Calculated properties

With AM05, we obtain for monoclinic LuScSi$_2$O$_7$ (space group C2) (remark: doubtful: it includes the strain energy of another functional's geometry) a ΔE$_f$ of -3.21 eV per atom.
With WC, we obtain for L10 AuCu (space group P4/mmm) an out-of-plane (c-axis) ρλ product of 9.106 10⁻¹⁶ Ω m².
With DFT-HSE06, we obtain for RbSrClI2 (space group P4/mmm) (at 4 GPa) a computed band-gap energy of 4.77 eV.
With DFT-PBE, we obtain for monoclinic Mg$_2$Cd$_2$Se$_3$Te (space group Cm) (-1.2% biaxial strain in the (001) plane) a unit cell dimension a of 14.41 Å, a b of 4.355 Å, a unit-cell edge length c of 7.671 Å, a density of 4.460 g/cc, an average distance from each atom to its closest neighbor of 2.641 Å and a minimum distance from Mg to its nearest neighbors of 2.582 Å.
Calculations on Ag3Cu3Sn2 (space group Pmm2) (+2% biaxial strain in the (001) plane, other dimensions held) with DFT (LDA) yield a D(E) averaged from about 0.2 eV below to about 0.2 eV above E$_F$ of 0.265 states/eV per atom and a mean biaxial stress (tension positive) of 5.104 GPa.
With DFT (LDA), we obtain for rhombohedral ScAlO$_3$ (space group R3c) a hole conductivity effective mass (directional harmonic mean) of 1.102 m₀.
Calculations on tetragonal Cu$_2$NF (space group P$\bar{4}$m2) (at 5 GPa) with r2SCAN+rVV10 yield a cell volume per atom of 11.0 Å³/atom.
With DFT-HSE06, we obtain for tetragonal ordered Sn$_{0.2}$Si$_{0.3}$Ge$_{0.5}$ (space group I$\bar{4}$m2) (+2.4% biaxial strain in the (001) plane, other dimensions held) a computed band-gap energy of 0.61 eV.
With DFT-PBE, we obtain for monoclinic MnCoOS (space group Cm) (+1% uniaxial strain along [010]) a maximum distance from Mn to its first-shell neighbors of 2.113 Å and an average strain perpendicular to the loading direction of -0.233 %.
With DFT (LDA), we obtain for a sheet of HfSe$_2$ (on the lattice of NbSe2) a D(E) averaged from about 0.2 eV below to about 0.2 eV above E$_F$ of 0.277 states/eV per atom.
With DFT-PBE, we obtain for trigonal B$_2$NSb (space group P3m1) a D(E) averaged from about 0.4 eV below to about 0.4 eV above E$_F$ of 0.233 states/eV per atom.
Calculations on monoclinic Nb$_4$SbAsP$_2$ (space group Pc) with PET-OMat-S (machine-learned potential) yield a ΔE$_f$ of -0.62 eV per atom.
With DFT (LDA), we obtain for trigonal MoReSn$_2$S$_8$ (space group P3m1) a D(E) averaged from about 0.4 eV below to about 0.4 eV above E$_F$ of 0.243 states/eV per atom.
Calculations on hexagonal YIn$_2$GaO$_6$ (space group P$\bar{6}$m2) with MACE-MPA-0 (machine-learned potential) yield a cell volume per atom of 13.6 Å³/atom.
Calculations on orthorhombic SiO$_2$ (space group Ama2) (-2% biaxial strain in the (100) plane) with Vashishta (force field) yield a cell volume per atom of 14.1 Å³/atom. In experiments on unstrained SiO2 (P3221), the volume is 12.55 Å³/atom (diffraction).
Calculations on triclinic Hg$_2$B$_2$O$_5$ (space group P$\bar{1}$) (on the lattice of Cd2B2O5) with HSE06@PBE yield a computed minimum direct band gap of 3.629 eV.
With DFT-PBE, we obtain for trigonal Ta$_2$Nb$_5$VN$_8$ (space group P3m1) (at 12 GPa) a D(E) averaged from about 0.4 eV below to about 0.4 eV above E$_F$ of 0.372 states/eV per atom.
With vdW-DF-cx, we obtain for CuGaCr4S8 (space group F-43m) a magnetization M of 0.85 μB/atom.
Calculations on rhombohedral GdGa$_3$O$_6$ (space group R3) with DFT-r2SCAN yield an effective mass of electrons of 0.29 m₀.
With DFT-PBE, we obtain for Ge2SiN4 (space group R3m) (+1.5% biaxial strain in the (0001) plane) a unit cell dimension a of 5.843 Å, a unit-cell edge length c of 14.03 Å, a density of 5.508 g/cc, an average distance from each atom to its closest neighbor of 1.898 Å, a minimum distance from Si to its nearest neighbors of 1.799 Å and a maximum distance from Si to its first-shell neighbors of 1.973 Å.
Calculations on SnGeTe2 (space group R-3m) (+3.6% biaxial strain in the (0001) plane, other dimensions held) with PBE0 yield a computed band-gap energy of 1.05 eV.
Calculations on orthorhombic Pb$_2$ZrTiO$_6$ (space group Pmm2) with GW (G0W0 from PBE) (remark: doubtful: the step to a band edge, which was taken from another method's bands, may not hold here) yield a computed band-gap energy of 3.65 eV.
With DFT-PBE, we obtain for trigonal PtSSe (space group P$\bar{3}$m1) (remark: doubtful) a D(E) averaged from about 0.2 eV below to about 0.2 eV above E$_F$ of 0.159 states/eV per atom.
Calculations on Ta2Nb4AsP5 (space group Cm) with PET-MAD-S 1.6 (machine-learned potential) yield a lowest Γ-point phonon frequency excluding acoustic modes (imaginary reported as negative) of 103.7 1/cm.